DFT results

## ZrSnTe₄ [P-3m1]
r2SCAN+rVV10 results
density of states within about 0.2 eV of the Fermi level: 0.255 states/eV per atom

## EuMnCoAs₂ [I-4m2], +2.4% uniaxial strain along [110], other dimensions held
PBEsol results
remark: doubtful
density of states within about 0.2 eV of the Fermi level: 0.865 states/eV per atom
spin polarisation near the Fermi level: 38.70 %

## Hf₂ZrCAs [R3m]
PET-MAD-S 1.6 (machine-learned potential) results
formation energy: -0.79 eV/atom

## AuCu₃Sn₄ [C2/m]
MS2 results
density of states within about 0.2 eV of the Fermi level: 0.310 states/eV per atom

## W₂CoB₂ [Immm], +0.5% uniaxial strain along [100]
PET-OMAD-S (machine-learned potential) results
volume: 10.1 Å³/atom
experiment: unstrained W2CoB2 (Immm): volume = 10.26 Å³/atom (diffraction)

## LiTaO3 [P4/mbm]
PBEsol results
hole mass (harmonic mean over directions): 1.758 m_e
shear modulus (Hill average): 106.8 GPa
Young's modulus (Hill average): 262.1 GPa
elastic constant C11: 255.3 GPa
elastic constant C12: 115.1 GPa
elastic constant C13: 51.47 GPa
experiment: LiTaO3 (R3c): Young's modulus = 200 GPa (approximate value); LiTaO3 (trigonal, R3c): shear modulus = 92.02 GPa (298 K, Hill average of single-crystal elastic constants)

## KLaHfRuO₆ [F-43m]
WC results
remark: doubtful: it includes the strain energy of another functional's geometry
formation energy: -2.69 eV/atom

## PdSe [Fm-3m]
PBEsol results
density: 8.773 g/cm³
mean distance to the nearest neighbour: 2.598 Å
lattice constant a: 5.197 Å
shortest distance from Pd to another atom: 2.598 Å
experiment: PdSe (P42/m): density = 7.8 g/cm³

## Li₃TaNb₂O₉ [Cm]
LDA results
hole mass (harmonic mean over directions): 1.549 m_e

## HfSSe [P3m1], -3.6% biaxial strain in the (0001) plane
PBE+D3(BJ) results
lattice constant a: 3.528 Å
lattice constant c: 5.987 Å
density: 7.449 g/cm³
mean distance to the nearest neighbour: 2.557 Å
shortest distance from S to its first shell of neighbours: 2.514 Å
longest distance from S to its first shell of neighbours: 2.514 Å

## HgZn₂S₃ [P3m1], +1% biaxial strain in the (0001) plane
PET-MAD-S 1.6 (machine-learned potential) results
energy relative to the unstrained cell: 1.572 meV/atom
mean in-plane stress, positive in tension: 1.142 GPa

## FePtNi2 [R-3m], +1% uniaxial strain along [0001]
PBEsol results
volume: 12.1 Å³/atom

## PdHgPb₄ [I422]
WC results
density of states within about 0.2 eV of the Fermi level: 0.409 states/eV per atom

## InCoF₄ [P-43m]
PBE results
remark: doubtful
density of states within about 0.2 eV of the Fermi level: 0.377 states/eV per atom
spin polarisation near the Fermi level: -71.73 %

## Co₃Cu₃Sn₂ [Amm2], -4.5% biaxial strain in the (001) plane
PBEsol results
volume: 12.5 Å³/atom

## AuCu3-type LuGa₃
rev-vdW-DF2 results
bulk modulus: 69 GPa

## hexagonal InN
optB88-vdW results
lowest optical phonon at the zone centre (negative if imaginary): 82.06 cm⁻¹

## Mg3Al4 [C2/m]
LDA results
lattice constant a: 9.780 Å
lattice constant b: 2.944 Å
lattice constant c: 8.839 Å
density: 2.369 g/cm³
mean distance to the nearest neighbour: 2.904 Å
β of the conventional cell: 95.16 °

## Ba2HgAl2O6 [R-3m]
PBE+D3 results
volume: 17.2 Å³/atom

## SnC [P6₃mc], -3% uniaxial strain along [1-100]
PBEsol results
lattice constant a: 3.481 Å
lattice constant c: 11.65 Å
density: 6.961 g/cm³
mean distance to the nearest neighbour: 2.151 Å
shortest distance from Sn to its first shell of neighbours: 2.150 Å
longest distance from Sn to its first shell of neighbours: 2.177 Å

## cubic PbZrO3 [Pm-3m]
r2SCAN results
volume: 14.4 Å³/atom
experiment: PbZrO3 (Pbam): volume = 14.25 Å³/atom (300 K, diffraction)

## HfZr₃Se₈ [P-4m2], at 1 GPa
LDA results
change in volume: -1.068 %

## Ga₂AlP₂As [P3m1], -2.4% biaxial strain in the (0001) plane
GFN1-xTB (tight binding) results
energy relative to the unstrained cell: 12.24 meV/atom
mean in-plane stress, positive in tension: -3.830 GPa

## GaInAsN [R3m]
PW91 results
volume: 20.2 Å³/atom

## VTa3Si4 [Pmm2]
PBE results
formation energy: -0.28 eV/atom

## HfTi₂NbN₄ [P2/m], at 16 GPa
MACE-MPA-0 (machine-learned potential) results
volume: 9.9 Å³/atom

## Ti₂P₄Te [P-6m2], on the lattice of Ti2P4Se
PW91 results
density of states within about 0.2 eV of the Fermi level: 0.510 states/eV per atom

## alpha-GeTe [R3m]
rSCAN results
hole mass (harmonic mean over directions): 0.220 m_e
experiment: hole mass = 0.3 m_e (2e+20 carriers per cm³, density-of-states)

## CdZnS2 [P3m1], +2.4% biaxial strain in the (10-10) plane
PBE0@PBE results
computed smallest direct gap: 2.680 eV

## SrNi2As2 [I4/mmm]
PBEsol results
remark: doubtful: it includes the strain energy of another functional's geometry
formation energy: -0.68 eV/atom

## Ga₂AlAs₃ [Imm2], +2% biaxial strain in the (001) plane
PBE0@PBE results
computed band gap: 1.99 eV

## Zn₅S₄Se [Cm]
MACE-MPA-0 (machine-learned potential) results
volume: 20.9 Å³/atom